As measured, KCuF3 (I4/mcm) has an ordered moment of 0.49 μB (for Cu, neutron diffraction). Within LDA, perovskite potassium trifluorocuprate(II) [No. 140] is found to have a Cu spin moment of 0.00 Bohr magnetons. Experimentally, Cu2O(SO4) (C2/m) has an ordered moment of 0.86 μB (monoclinic dolerophanite, for Cu, 1.5 K, neutron powder diffraction). Within PBE+D3, dolerophanite (copper(II) oxysulfate) is found to have a Cu spin moment of 0.51 Bohr magnetons. CuHgSe₂O₆ [No. 14] was studied in AM05 (remark: it relaxed far from the starting structure), where its Cu spin moment equals 0.56 Bohr magnetons. Within GGA-PBE, CuBa₂TeO₆ [No. 12] (remark: it relaxed far from the starting structure) is found to have a Cu spin moment of 0.53 Bohr magnetons. As measured, CuWO4 (P-1) has an ordered moment of 0.67 μB (for Cu). Within rev-vdW-DF2, triclinic cupric tungstate is found to have a Cu spin moment of 0.55 Bohr magnetons. Within revPBE, CuSiO₃·H₂O dioptase is found to have a Cu spin moment of 0.60 Bohr magnetons. chalcanthite (CuSO₄·5H₂O) was studied in r2SCAN+D3, where its Cu spin moment equals 0.77 Bohr magnetons. Experimentally, Nd2CuO4 (I4/mmm) has an ordered moment of 0.46 μB (for Cu, 80 K, neutron powder diffraction). Within rev-vdW-DF2, T′-Nd2CuO4 [I4/mmm] (remark: 4f moments left out) is found to have a Cu spin moment of 0.05 Bohr magnetons. rubidium tetrachlorocuprate(II) (Rb₂CuCl₄) [No. 64] was studied in r2SCANh, where its Cu spin moment equals 0.63 Bohr magnetons. As measured, BaY2CuO5 (Pnma) has an ordered moment of 0.55 μB (orthorhombic Pnma, for Cu, neutron diffraction). Within revPBE, Y-211 (Y-211) is found to have a Cu spin moment of 0.55 Bohr magnetons. Experimentally, CuO (C2/c) has an ordered moment of 0.6 μB (for Cu, approximate). tenorite (copper monoxide) was studied in revPBE+D3, where its Cu spin moment equals 0.00 Bohr magnetons. Ti₄CdCu₃O₁₂ [No. 204] was studied in r2SCAN0, where its Cu spin moment equals 0.78 Bohr magnetons. In experiments on Cu4O3 (I41/amd), the ordered moment is 0.46 μB (for Cu, on Cu²⁺, the only magnetic site, by neutron diffraction, on a natural single crystal). paramelaconite (Cu₄O₃) was studied in GGA-PBE, where its Cu spin moment equals 0.42 Bohr magnetons. Within r2SCAN+U+rVV10, caesium tetrachlorocuprate (Cs₂CuCl₄) [No. 62] is found to have a Cu spin moment of 0.60 Bohr magnetons. Dy-211 (CuDy₂BaO₅) was studied in r2SCAN+D3 (remark: 4f moments left out), where its Cu spin moment equals 0.63 Bohr magnetons. Within BLYP, BaCuB2O5 [C2] is found to have a Cu spin moment of 0.59 Bohr magnetons. Within revPBE, inverse spinel CuFe2O4 [Imma] is found to have a Cu spin moment of 0.49 Bohr magnetons and a Fe spin moment of 3.55 Bohr magnetons. Within HSE06+D3, CuCdSe₂O₆ [No. 14] is found to have a Cu spin moment of 0.75 Bohr magnetons. Within BEEF-vdW, haydeeite (Cu₃MgO₆H₆Cl₂) is found to have a Cu spin moment of 0.63 Bohr magnetons. Experimentally, CuCl2 (C2/m) has an ordered moment of 0.5 μB (monoclinic layered, for Cu, 2 K, neutron powder diffraction). Within revPBE+D3, tolbachite (copper dichloride) is found to have a Cu spin moment of 0.48 Bohr magnetons. CuSr₂O₂Br₂ [No. 139] was studied in B3LYP (remark: it relaxed far from the starting structure), where its Cu spin moment equals 0.62 Bohr magnetons. Within revPBE+D3, orthorhombic copper metagermanate is found to have a Cu spin moment of 0.58 Bohr magnetons. Measurements on Sr2CuO2Cl2 (I4/mmm) find an ordered moment of 0.34 μB (for Cu, neutron diffraction). Within r2SCAN+rVV10, SCOC (Sr₂CuO₂Cl₂) [No. 139] is found to have a Cu spin moment of 0.50 Bohr magnetons. copper(II) aluminate spinel was studied in r2SCAN+D3, where its Cu spin moment equals 0.69 Bohr magnetons. Experiment gives Ca2CuO3 (Immm) an ordered moment of 0.1 μB (for Cu, approximate value). Within BLYP, dicalcium cuprate (Ca₂CuO₃) [No. 71] is found to have a Cu spin moment of 0.27 Bohr magnetons. Within r2SCAN+U, brown phase CuNd₂BaO₅ (remark: 4f moments left out) is found to have a Cu spin moment of 0.63 Bohr magnetons. Experimentally, CuSO4 (Pnma) has an ordered moment of 0.8 μB (CuSO4 type, for Cu, neutron diffraction). Within GGA-PBEsol, cupric sulfate (CuSO₄) [No. 62] is found to have a Cu spin moment of 0.56 Bohr magnetons. Within r2SCANh, CuAs2O4 [P42/mbc] is found to have a Cu spin moment of 0.74 Bohr magnetons. Within vdW-DF3-opt2, spinel V₂CuS₄ is found to have a Cu spin moment of 0.00 Bohr magnetons and a V spin moment of 1.05 Bohr magnetons. In experiments on Cu3Ba2O4Cl2 (I4/mmm), the ordered moment is 0.58 μB (for Cu, 5 K, neutron powder diffraction). Cu₃Ba₂O₄Cl₂ [No. 139] was studied in vdW-DF2, where its Cu spin moment equals 0.45 Bohr magnetons. When CuF2 (P21/c) is measured, the ordered moment is 0.75 μB (monoclinic distorted rutile, for Cu, neutron powder diffraction). Within rev-vdW-DF2, monoclinic copper difluoride is found to have a Cu spin moment of 0.61 Bohr magnetons. Y-124 (Y124) was studied in LDA, where its Cu spin moment equals 0.00 Bohr magnetons.